Simulation summary

With r²SCAN, we obtain for WC-type MoN in P-6m2 a volume of 10.1 Å³/atom. When MoN (P63mc) is measured, the volume is 10.01 Å³/atom (diffraction).
With SevenNet-l3i5 (machine-learned potential), we obtain for B2 RuV (+1% biaxial strain in the (001) plane) a volume of 13.8 Å³/atom. Measurements on unstrained RuV (Pm-3m) find a volume of 13.50 Å³/atom (diffraction).
Calculations on Sn2GeSe6 in C2/m, no. 12 with PBE+D3(BJ) yield a volume of 24.6 Å³/atom.
With r²SCAN, we obtain for CsKH6SnO6 in R3 (+1% biaxial strain in the (0001) plane) a volume of 11.7 Å³/atom.
With GGA-PBE, we obtain for Ag2SrSi2 in I4/mmm, no. 139 (at 2 GPa) a volume of 20.0 Å³/atom. In the lab, Ag2SrSi2 (I4/mmm) at ambient pressure shows a volume of 20.11 Å³/atom (diffraction).
Calculations on Ni4La2GeP3 in P4mm, no. 99 with GGA-PBE yield a volume of 15.9 Å³/atom.
Calculations on LiNiAl2 in Fm-3m with WC yield a volume of 12.5 Å³/atom.
Calculations on ZnB2CSi in Pmn2_1, no. 31 (+1.2% uniaxial strain along [100]) with GGA-PBEsol yield a volume of 12.5 Å³/atom.
With SevenNet-l3i5 (machine-learned potential), we obtain for MoTi in Cmmm, no. 65 a volume of 16.1 Å³/atom.
Calculations on SnSiO4 in P2_1/c, no. 14 (+2.4% biaxial strain in the (001) plane) with PET-OMAD-S (machine-learned potential) yield a volume of 10.2 Å³/atom.
With GGA-PBE, we obtain for AlGaN2 in Pmc2_1, no. 26 a volume of 11.2 Å³/atom.
Calculations on PtZrSi in F-43m, no. 216 (-1% biaxial strain in the (001) plane) with PET-MAD-S 1.6+D3(BJ) (machine-learned potential) yield a volume of 18.6 Å³/atom. In experiments on unstrained PtZrSi (Pnma), the volume is 16.17 Å³/atom (295 K, diffraction).
With MACE-MPA-0 (machine-learned potential), we obtain for WTi in Cmmm, no. 65 (-1% biaxial strain in the (001) plane) a volume of 15.9 Å³/atom.
Calculations on GaIn2ScN4 in P3m1, no. 156 (+2.4% biaxial strain in the (0001) plane) with CHGNet 0.3.0 (machine-learned potential) yield a volume of 15.0 Å³/atom.
Calculations on rock-salt CsCl in Fm-3m, no. 225 with DFT-LDA yield a volume of 38.2 Å³/atom. Experiment gives CsCl (Fm-3m) a volume of 43.24 Å³/atom (diffraction).
With PET-OMat-S (machine-learned potential), we obtain for CaCu5-type Ni5La (+3% biaxial strain in the (11-20) plane) a volume of 14.7 Å³/atom. In the lab, unstrained Ni5La (P6/mmm) shows a volume of 14.46 Å³/atom (diffraction).
With GGA-PBE, we obtain for HfZrN2 in Pmmn, no. 59 a volume of 11.9 Å³/atom.
With PBE+D3(BJ), we obtain for SbNbCl8 in C2/m a volume of 26.6 Å³/atom.
With r²SCAN, we obtain for Sn in I4/mmm, no. 139 a volume of 37.5 Å³/atom. As measured, Sn (I41/amd) has a volume of 27.06 Å³/atom (298 K, diffraction).
With GGA-PBE, we obtain for Cu5Ca in P6/mmm, no. 191 a volume of 15.3 Å³/atom.
Calculations on SnGe in R3m, no. 160 (+1.6% biaxial strain in the (0001) plane) with GGA-PBEsol yield a volume of 29.4 Å³/atom.
Calculations on CaC2-II in C2/c with PET-OMat-S (machine-learned potential) yield a volume of 16.2 Å³/atom. Experimentally, CaC2 (P-1) has a volume of 16.32 Å³/atom (diffraction).
Calculations on TiSiO4 in Cmmm, no. 65 (+0.75% biaxial strain in the (001) plane) with rigid-ion Morse (force field) yield a volume of 9.5 Å³/atom.
With PET-OMat-S+D3(BJ) (machine-learned potential), we obtain for beta-GaInO3 (at 10 GPa) a volume of 11.8 Å³/atom. Measurements on GaInO3 (P63/mmc) at ambient pressure find a volume of 11.42 Å³/atom (diffraction).